First-principles data

LiMn₆Sn₆ (space group P6/mmm) was studied in r2SCAN meta-GGA, where its volume equals 19.1 Å³/atom.
Within r²SCAN+D4, (C₃H₃N₃)₂(I₂) (space group P-1) is found to have a volume of 14.5 Å³/atom.
Within r2SCAN meta-GGA, tetragonal NbO₄Y is found to have a net magnetic moment of 0.00 μB/atom.
NiSiTa (space group Pnma) was studied in r2SCAN meta-GGA, where its volume equals 13.2 Å³/atom.
AsFe₄ (space group R-3m) was studied in r2SCAN meta-GGA, where its largest atomic moment equals 2.77 μB, its magnetisation equals 2.01 T, its size of the spin polarisation at Fermi level equals 28 % and its lead of parallel spins over the best other order equals 93 meV per magnetic atom.
Fe3V2O8 (space group C2/m) was studied in r2SCAN meta-GGA, where its net magnetic moment equals 0.92 μB/atom.
cubic CsFeO₂ was studied in DFT (PBE), where its formation energy equals -1.48 eV/atom.
Within r2SCAN meta-GGA, 1T-Se₂Zr (space group P-3m1) is found to have a volume of 26.9 Å³/atom.
NiAs-type MnSe was studied in DFT (PBE), where its net magnetic moment equals 0.00 μB/atom.
Within HSE06 hybrid DFT, LaP₃Zn₃ (space group R3m) is found to have a theoretical band gap of 0.61 eV. In the lab, LaP3Zn3 (hexagonal ScAl3C3-type, P63/mmc) shows a band gap of 0.4 eV (powder, UV-Vis diffuse reflectance).
Within HSE06 hybrid DFT, O₂RbSb (space group C2/c) is found to have a theoretical least direct gap of 3.23 eV.
C₃CuHfKN₆ (space group P6₃) was studied in r²SCANh, where its volume equals 14.0 Å³/atom.
MgO₃Tc (space group R-3) was studied in r2SCAN meta-GGA, where its magnetisation μ0M in r2SCAN equals 0.00 T.
Within PBEsol+U+V, Li2Y2MoO5 (space group C2/c) (element: Mo) is found to have a mean U by linear response of 4.33 eV, a mean V to the ligands by linear response of 0.70 eV and a d share of the valence-band top by PBEsol+U+V of 60 %.
CaHfS₃ (space group Cmcm) was studied in rev-vdW-DF2, where its formation energy equals -1.78 eV/atom.
K₂O₆SbTa (space group C2/m) was studied in r2SCAN meta-GGA, where its theoretical band gap equals 4.05 eV.
BeEuS₄Si (space group I222) was studied in r²SCAN+rVV10, where its formation energy equals -1.41 eV/atom.
Within r2SCAN meta-GGA, MnFe2VO6 (space group R3) is found to have a density of 5.20 g/cm³, an energy above competing phases of 22 meV/atom, a cohesive energy of 5.46 eV/atom and a states at Fermi level of 0.23 per eV per atom.
CsAlMo2O8 (space group P-3m1) was studied in DFT (PBE), where its theoretical band gap equals 3.91 eV.
Within r2SCAN meta-GGA, Bi₂Li₂Mn (space group Ibam) is found to have a net magnetic moment of 0.00 μB/atom.
SrBr₂·2H₂O (space group C2/m) was studied in HSE06 hybrid DFT, where its theoretical band gap equals 5.73 eV.
Ga₂PtTe₄ (space group P-3m1) was studied in HSE06 hybrid DFT, where its theoretical band gap equals 0.88 eV.
SrFeO3 (space group R-3m) was studied in r2SCAN meta-GGA, where its largest atomic moment equals 3.51 μB, its magnetisation equals 0.61 T and its size of the spin polarisation at Fermi level equals 100 %. In experiments on SrFeO3 (Pm-3m), the saturation moment per atom is 0.7 μB (in a saturating field, 4 K, pulsed-field magnetization along [111]). In experiments on SrFeO3 (perovskite, Pm-3m), the ordered moment is 2.7 μB (for Fe, 77 K, helical spin structure).
H₂KO₄P (space group Cc) was studied in r²SCAN+rVV10, where its density equals 2.41 g/cm³, its energy above competing phases equals -24 meV/atom and its cohesive energy equals 4.56 eV/atom. As measured, H2KO4P (I-42d) has a density of 2.34 g/cm³ (single crystal).